Ag2InGaS4 (I-4) / HSE06 / calculated band gap: 1.86 eV
AgPS (Pnma) / HSE06 / calculated band gap: 0.86 eV
MgCd2S3 (Cmc21) / DD-r²SCANH with spin-orbit coupling / calculated band gap: 3.64 eV
Ta3Se (P4/nmm, No. 129) / rev-vdW-DF2 / E_f: -0.35 eV/atom
CaTeO3 (P2_1, No. 4) / r²SCAN+rVV10 / bulk modulus K: 35 GPa
Ti3C (Immm, No. 71) / r2SCAN / electrical resistivity due to phonon scattering at 300 K in the direction of highest conductivity (r²SCAN plus any spin-orbit coupling correction): 40.25 μΩ cm
ordered PbZr0.5Ti0.5O3 (P4mm, No. 99) / r²SCAN+rVV10 / E_f: -2.68 eV/atom
Mg2CdSe3 (Cmc2_1, No. 36), temperature: 300 / Boltzmann equation in r²SCAN+rVV10 / direction-averaged lattice contribution to the thermal conductivity at 300 K from Boltzmann transport theory at the r2SCAN level: 5.23 W/mK / lowest principal lattice thermal conductivity at 300 K from the phonon Boltzmann equation with r2SCAN force constants: 4.75 W/mK / κ_L,max/κ_L,min at 300 K (r2SCAN, BTE): 1.24 / r2SCAN BTE mode-averaged phonon linewidth normalized by frequency at 300 K: 1.05 % / fraction of the phonon thermal conductivity carried by interband tunneling at 300 K (r2SCAN BTE): 1.78 %
Bi3Te2 (R-3m, No. 166) / r²SCAN+rVV10, with independent particles / film extinction coefficient at 248 nm: 1.83 / 248 nm refractive index (RI) of the film: 0.76
Hf3PdC (Cmcm, No. 63) / r2SCAN / atomic volume: 16.9 Å3/atom
antiperovskite Sc3PbB / r²SCAN+rVV10 / atomic volume: 20.2 Å3/atom; vs measured: volume = 19.75 Å³/atom (diffraction)
PdAu7 (Fm-3m), (331) surface / r2SCAN / surface energy per unit area: 1.14 J/m^2
Cu3MgV4O14 (P1, No. 1) / r²SCAN+U+rVV10 / r2SCAN+U BTE 4ph share of heat-carrying phonon scattering at T = 300 K: 37.0 % / phonon mean free path at 50% cumulative lattice thermal conductivity at 300 K (BTE, r2SCAN+U): 1.0 nm
Y2ZrO5 (Pnma) / HSEsol / calculated band gap: 4.65 eV
keithconnite (Pd20Te7), (02-21) surface / r²SCAN+rVV10 / surface energy per unit area: 1.19 J/m^2
trigonal BaSi2 / r2SCAN / volumetric mass density: 4.17 g/cm³ / energy above the convex hull of competing phases: 41 meV/atom / density of states at the Fermi energy: 0.28 per eV per atom; vs measured: density = 4.26 g/cm³ (high-pressure form, EuGe2 type)